Computed values

With r²SCAN+rVV10, we obtain for a 2D sheet of ordered Sn0.375Ge0.625S0.5Se0.5 (Pm, No. 6) (1 layer) a harmonic average of the effective mass of holes over crystal directions of 0.465 m₀. Calculations on ordered LiZn0.25Cd0.75P (P-43m, No. 215) with PBE yield an average volume per atom of 18.3 Å³/atom. Calculations on InGa5P3As3 (Cm, No. 8) with PET-MAD-S 1.6+D3(BJ) (machine-learned potential) yield an enthalpy of formation of -0.44 eV atom⁻¹. Calculations on the point defect Al_{Ge} (site 2 of 2) in Ge5HfN8 (I-4, No. 82) (1 in 10) with PBE yield a net spin magnetisation per cell of 0.980 Bohr magnetons and a maximum spin magnetic moment on a single atom of 0.033 Bohr magnetons. Calculations on a (001)-oriented surface of cristobalite-type GeO2 (P41212, No. 92) (5.4 Å film) with PBE0@PBE yield a calculated energy gap of 4.81 eV. Experimentally, bulk GeO2 (amorphous) has an optical gap of 5.6 eV (absorption edge, fused glass). Calculations on ScCuOTe (Pmm2, No. 25) with PBEsol yield a calculated gap between the highest occupied and lowest unoccupied levels of 0.000 eV. Calculations on a 2D sheet of WSSe (P-3m1, No. 164) (4 layers) with HSE06@PBE yield a calculated energy gap of 1.30 eV. Measurements on WSSe (P3m1) find an optical gap of 1.84 eV (film, 1 layer, photoluminescence band centre). Calculations on ordered Mg0.25Cd0.75O (Pm-3m, No. 221) with PBE (remark: doubtful) yield a Hill-averaged shear modulus G_H of 51.43 GPa, an isotropic Young's modulus in the Voigt–Reuss–Hill (VRH) scheme of 136.2 GPa, a ν_H of 0.324, a polycrystalline P-wave velocity of 5.376 km/s, a shear sound speed (polycrystalline) of 2.742 km/s and an elastic-constant Debye temperature T_D of 389.9 K. With HSE06, we obtain for the point defect Sr_{Y} in lanthanum yttrium oxide (LaYO3) (R32, No. 155) (1 in 6) a calculated largest E_g near the Fermi energy of 5.206 eV, a calculated gap between the highest occupied and lowest unoccupied levels of 0.000 eV, a net spin magnetisation per cell of 1 Bohr magnetons and a maximum spin magnetic moment on a single atom of 0.177 Bohr magnetons. Calculations on NaNbN2 (R-3m) with MACE-MPA-0 (machine-learned potential) yield an average volume per atom of 12.4 Å³/atom. With PBEsol, we obtain for a (111)-oriented surface of Au-Li compound Au3Li (Pm-3m, No. 221) (11.5 Å film) a vacuum work function of 4.78 eV. Calculations on a (0001)-oriented surface of hexagonal close-packed Lu (16.4 Å film) with PBE yield an avg. NN distance r_NN of 3.384 Å, a geometric slab thickness excluding atomic radii of 13.62 Å and a min. internuclear distance of 3.371 Å.